Computed values

compound & symmetry & case & method & remark & result & experiment \\
\hline
cubic FePt (iron platinum) & Pm$\bar{3}$m & - & DFT (r2SCAN) & not the ground state & magnetic moment 1.80 Bohr magnetons per atom & FePt (P4/mmm): saturation moment per atom = 1.7 μB (magnetization) \\
rhombohedral ZnSiN$_{2}$ (zinc silicon nitride) & R3m & - & DFT (LDA) & - & directionally averaged hole effective mass (harmonic mean) 0.638 m_0 & - \\
tetragonal CdIn$_{2}$O$_{6}$Si & P4/mmm & at a pressure of 4 GPa & DFT (PBE) & - & density of states within about 0.2 eV of the Fermi energy 0.203 states/eV per atom & - \\
LiPbTiH6 & P4/nmm & - & AM05 & doubtful: it includes the strain energy of another functional's geometry & E$_{f}$ 0.13 eV/atom & - \\
cubic intermetallic V$_{3}$Co & Pm$\bar{3}$n & under biaxial strain of -0.8% in the (001) plane & MEAM (force field) & - & ΔE vs. the undeformed cell 1.232 meV/atom; avg. in-plane stress (+ = tension) -1.917 GPa & - \\
monoclinic vanadium platinum telluride VPtTe$_{4}$ & P2/m & under biaxial strain of +1.5% in the (100) plane & PBE+D3(BJ) & - & calculated E$_{g}$ 0.00 eV & - \\
YGaAl2N4 & P-42m & - & DFT (PBE) & - & average electron effective mass 0.24 m_0 & - \\
orthorhombic ZrSi$_{2}$ (zirconium disilicide) & Cmcm & under biaxial strain of -1% in the (001) plane & DFT (PBEsol) & - & V/N 16.1 Å3/atom & unstrained ZrSi2 (Cmcm): volume = 16.71 Å³/atom (diffraction) \\
monoclinic tungsten molybdenum nitride WMo$_{7}$N$_{8}$ & Cm & at a pressure of 9 GPa & RPBE & - & density of states within about 0.4 eV of the Fermi energy 0.399 states/eV per atom & - \\
cubic strontium molybdenum trioxide & - & - & PBE+U & - & density of states within about 0.2 eV of the Fermi energy 0.370 states/eV per atom & - \\
Cr2SSe & P3m1 & on the lattice of Mn2SSe & WC & - & density of states within about 0.2 eV of the Fermi energy 0.667 states/eV per atom; Fermi-surface average of v$_{F}$ 2.896 10⁵ m/s; spin polarisation near the Fermi level 99.99 %; highest spin moment of any atom 3.579 Bohr magnetons & - \\
orthorhombic GeO$_{8}$Si$_{3}$ & Cmmm & - & DFT (PBEsol) & - & directionally averaged hole effective mass (harmonic mean) 1.242 m_0 & - \\